Simulation summary

* 2H-SSeW, two-dimensional (2D) nanosheet, 1L: rev-vdW-DF2 (remark: doubtful) EA 3.38 eV
* Bi3Sb3Se8S, sheet: PBE+D3(BJ) EA 4.97 eV
* (100)-oriented CGeSi₂ surface in Pmn2₁, orthorhombic, 10.0 Å thin film: GGA-PBE EA 4.46 eV
* (001)-oriented rutile titania surface, 5.9 Å thin film: PW91 EA 4.27 eV; vs measured: TiO2 (rutile, P42/mnm): electron affinity 3.9 eV (approximate)
* S₃SeW₂ in Pmn2₁, orthorhombic, two-dimensional (2D) nanosheet, layer count 2: r2SCAN+rVV10 (remark: doubtful) EA 4.40 eV
* LiCaAlF6 in P312, (11-20) surface, 10.0 Å film: GGA-PBEsol EA 2.21 eV
* orthorhombic GeS in Pnma, sheet, 2 layers: DFT-LDA EA 3.73 eV; vs measured: GeS (Pnma): electron affinity 4.11 eV (photoemission ionisation energy minus band gap)
* rock-salt PbSe in Fm-3m, (001) surface, 6.2 Å film: r²SCAN EA 2.92 eV; vs measured: PbSe (Fm-3m): electron affinity 4.2 eV
* Cl₂N₂SnZr, two-dimensional (2D) nanosheet: GGA-PBEsol EA 5.67 eV
* BiSScTe₂, two-dimensional (2D) nanosheet: rVV10+U (remark: doubtful) EA 5.14 eV
* potassium iodide (KI), slab model of the (001) surface, ~10 Å thick, outermost K replaced by Na: r2SCAN+D4 EA 2.15 eV
* BiSbSeTe₂ in P2₁/m, monoclinic, two-dimensional (2D) nanosheet, layer count 2: PBE+D3(BJ) EA 4.47 eV
* GaAl2Sb3 in P3m1, (11-20) surface, 4.4 Å film: HSE EA 3.50 eV
* PbBr2 in Cmce, sheet, 4 layers: HSE06@PBE EA 4.05 eV
* BiGeSbTe₄ in R3m, rhombohedral, two-dimensional (2D) nanosheet, 1L: optB86b-vdW (remark: doubtful) EA 4.93 eV
* BaLa2Cl8 in C2/m, (100) surface, 4.2 Å film: PBE+D3(BJ) EA 3.25 eV
* (100)-oriented CsLiO₄Te surface in I4̄, tetragonal, 9.1 Å thin film: HSE06@PBE EA 3.65 eV
* (110)-oriented zinc-blende aluminum nitride surface, 7.8 Å thin film: GGA-PBE EA 3.18 eV; vs measured: AlN (phase not stated): electron affinity 1.9 eV (clean surface, approximate)
* (112̄0)-oriented ferroelectric LN surface, 10.4 Å thin film: HSE06@PBE EA 2.84 eV; vs measured: LiNbO3 (R3c): electron affinity 1.5 eV
* Pt4S4Te3Se, sheet: HSE06@PBE (remark: doubtful) EA 4.99 eV
* (112̄0)-oriented CaCu₂Sb₂Sr surface in P3̄m1, trigonal, 4.5 Å thin film: GGA-PBE EA 2.98 eV
* (010)-oriented N₂Na₃O₆P surface in Imm2, orthorhombic, 15.7 Å thin film: GGA-PBEsol EA 2.95 eV
* (010)-oriented Ge₂N₂O surface in Cmc2₁, orthorhombic, 11.7 Å thin film: GGA-PBE EA 4.98 eV
* (0001)-oriented beta-germanium(IV) nitride surface in P6₃/m, hexagonal, 7.8 Å thin film: r²SCAN EA 4.97 eV